Within SevenNet-l3i5 (machine-learned potential), CoPt3Ge4 (Pm) (+1.5% biaxial strain in the (001) plane) is found to have a volume of 16.0 Å³/atom.
BaCaO₆Zr₂ (Pmm2) was studied in rigid-ion Morse (force field), where its volume equals 14.5 Å³/atom.
O₆Si₂Sn (C2) was studied in PBE, where its volume equals 14.9 Å³/atom.
Ga₅In₃Se₇Te (Cm) (+2.4% isotropic strain within the (100) plane) was studied in MACE-MPA-0+D3(BJ) (machine-learned potential), where its volume equals 28.4 Å³/atom.
Within LDA, AlGaInN₃ (Cm) is found to have a volume of 12.1 Å³/atom.
MoW₆ (Fmmm) (+1% isotropic strain within the (010) plane) was studied in PBEsol, where its volume equals 15.8 Å³/atom.
AgZn₃ (P6̄m2) was studied in PBE, where its volume equals 15.6 Å³/atom.
Within PBEsol, GeSi₃Ti₃Zr (Pm) (+1.5% isotropic strain within the (010) plane) is found to have a volume of 15.8 Å³/atom.
GeN₄Si₂ (Imma) (+1.6% isotropic strain within the (001) plane) was studied in r2SCAN, where its volume equals 9.0 Å³/atom.
PbSSeSn (R3m) was studied in PBE, where its volume equals 27.7 Å³/atom.
AgMg₂Pt (Fm3̄m) (at 8 GPa) was studied in LDA, where its volume equals 14.8 Å³/atom.
Ba₃O₉Ti₂Zr (P4mm) (at 5 GPa) was studied in rigid-ion Morse (force field), where its volume equals 13.2 Å³/atom.
Within PET-OMAD-S+D3(BJ) (machine-learned potential), BiIn₅Sb₄ (R3m) is found to have a volume of 34.0 Å³/atom.
Within r2SCAN, CNNbZr (P4/mmm) (ε_[001] = -1.5%, uniaxial) is found to have a volume of 11.7 Å³/atom.
Within rSCAN, MgS₃Zn₂ (P3m1) is found to have a volume of 20.5 Å³/atom.
Experimentally, unstrained In7Te10 (R32) has a volume of 35.52 Å³/atom (diffraction). In₇Te₁₀ (R32) (+1.2% isotropic strain within the (112̄0) plane) was studied in PBEsol, where its volume equals 35.9 Å³/atom.
Within PBEsol, Sc5In2N7 (I4/mmm) is found to have a volume of 11.6 Å³/atom.
Within PBEsol, NiSn4 (Ccce) is found to have a volume of 22.2 Å³/atom.
In the lab, HfSi2 (Cmcm) shows a volume of 16.23 Å³/atom (diffraction). Within rev-vdW-DF2, HfSi2 (I4/mmm) is found to have a volume of 16.1 Å³/atom.
Within MACE-MPA-0 (machine-learned potential), MgCdTe2 (I-42d) is found to have a volume of 35.7 Å³/atom.
Within MACE-MPA-0 (machine-learned potential), delta-B₂H₈Mg (+1% isotropic strain within the (100) plane) is found to have a volume of 9.1 Å³/atom.
ordered Sc₀.₅Al₀.₅N (P4/mmm) (-0.8% isotropic strain within the (110) plane) was studied in r2SCAN, where its volume equals 9.9 Å³/atom.
Experimentally, unstrained N4Si3 (P63/m) has a volume of 10.42 Å³/atom (diffraction). Within SevenNet-l3i5 (machine-learned potential), beta-N₄Si₃ (ε_[0001] = +1.6%, uniaxial) is found to have a volume of 10.7 Å³/atom.
C₆MoNb₃Ta₂ (P3m1) was studied in r2SCAN, where its volume equals 11.1 Å³/atom.
Within r2SCAN, ordered Sn₀.₅Ge₀.₅Se (R3̄m) (+1% isotropic strain within the (0001) plane) is found to have a volume of 24.9 Å³/atom.
elpasolite Cs2KInF6 (Fm-3m) was studied in CHGNet 0.3.0 (machine-learned potential), where its volume equals 21.0 Å³/atom.
Measurements on unstrained TiO2 (P42/mnm) find a volume of 10.39 Å³/atom (300 K, diffraction). rutile TiO2 (P42/mnm) (+2.4% biaxial strain in the (001) plane) was studied in SevenNet-0 (machine-learned potential), where its volume equals 11.1 Å³/atom.
Ba₂O₆TiZr (Pmm2) (at 6 GPa) was studied in MACE-MPA-0 (machine-learned potential), where its volume equals 13.9 Å³/atom.
Experiment gives CSi (P63mc) a volume of 10.34 Å³/atom (diffraction). Within AM05, 2H-CSi is found to have a volume of 10.3 Å³/atom.
Within PBE, HfRe₃VZr (P6₃mc) (+1.5% isotropic strain within the (0001) plane) is found to have a volume of 17.4 Å³/atom.
Experimentally, unstrained CrNb2Se4 (C2/m) has a volume of 19.17 Å³/atom (diffraction). CrNb₂Se₄ (C2/m) (ε_[100] = -1%, uniaxial) was studied in r2SCAN (remark: doubtful), where its volume equals 18.8 Å³/atom.
Within rVV10, ordered Ge₀.₅Sn₀.₅O (Cmc2₁) is found to have a volume of 17.1 Å³/atom.